When a thin (100)-oriented layer of EuZnSbF (ca. 8 Å thick) is calculated with GGA-PBEsol, the largest spin moment on one atom is 6.724 μB.
We ran r2SCAN+rVV10 on Sc7NiBr12 [R-3] and found that its largest spin moment on one atom is 0.559 μB.
We ran GGA-PBEsol on P substituting for O in Na2Ba2UO2S4 [P-1] (1 in 6) (remark: doubtful) and found that its largest spin moment on one atom is 0.617 μB.
When PuO₂ [#225] is calculated with r²SCAN, the largest spin moment on one atom is 3.745 μB.
When Ba3NiS4 [R-3c] is calculated with HSE06, the largest spin moment on one atom is 1.313 μB.
When Sr4IrO6 [R-3c] is calculated with AM05, the largest spin moment on one atom is 0.574 μB.
When a Mn-on-Ir substitution in CeIrIn₅ [#123] (site fraction 1/4) is calculated with vdW-DF-cx, the largest spin moment on one atom is 2.677 μB.
We ran HSE06 on the (100) surface of Sr₂Fe₂OSe₂F₂ [#139] (4.0 Å slab) and found that its largest spin moment on one atom is 3.466 μB.
We ran HSE06 on a (001) film of Y2O3 (about 13 Å thick, with Gd for the outermost Y) and found that its largest spin moment on one atom is 6.873 μB.
We ran WC on CaCr₂Se₄ [#10] and found that its largest spin moment on one atom is 3.032 μB.
When the (11-20) surface of La₂ZnVO₆ [#148] (11.1 Å slab) is calculated with HSE06 (remark: doubtful: the result may have an error that comes from the set-up or the analysis), the largest spin moment on one atom is 0.820 μB.
We ran LDA+U on UV2O6 [P-31m] and found that its largest spin moment on one atom is 1.389 μB.
When the (10-11) surface of BaFe₂H₆ [#191] (6.2 Å slab) is calculated with r²SCAN, the largest spin moment on one atom is 2.698 μB.
We ran HSE06 on RaIrPtO₆ [#149] and found that its largest spin moment on one atom is 1.455 μB.
When a W-on-Nb substitution in LiSc₂NbO₆ [#146] (site fraction 1/4) is calculated with HISS (remark: doubtful: differences from other cells or methods may come from unequal k-meshes, smearings or other settings), the largest spin moment on one atom is 0.479 μB.
When a neutral vacant Zr site (site 2 of 3) in Zr₆CrN₇ [#166] (42-atom supercell) is calculated with HSE12s, the largest spin moment on one atom is 2.614 μB.
In experiments on MnO2 (rutile, P42/mnm), the ordered moment is 2.34 μB (for Mn, neutron scattering). When spinel MnO₂ is calculated with HSE06 (remark: not the ground state), the largest spin moment on one atom is 2.810 μB.
We ran r²SCAN on Ge substituting for B in Ag2B2MnO6 [R-3] (1 in 8) (remark: doubtful: two programs disagree under PBEsol) and found that its largest spin moment on one atom is 3.765 μB.
When a Re-on-Mg substitution in MgC₂ [#136] (site fraction 1/16) is calculated with r²SCAN (remark: doubtful: two programs disagree under PBEsol), the largest spin moment on one atom is 0.535 μB.
When Gd₂SCl₄ [#15] is calculated with TM, the largest spin moment on one atom is 6.758 μB.
When MnSe [Pmm2] is calculated with r2SCAN+rVV10, the largest spin moment on one atom is 4.359 μB.
When the (010) surface of SrCuCo₂F₈ [#65] (7.2 Å slab) is calculated with HISS, the largest spin moment on one atom is 2.728 μB.
We ran GGA-PBEsol on BaFeO₆I [#149] (remark: not the ground state) and found that its largest spin moment on one atom is 3.886 μB.
We ran mBEEF on NiSnO₃ [#161] and found that its largest spin moment on one atom is 1.634 μB.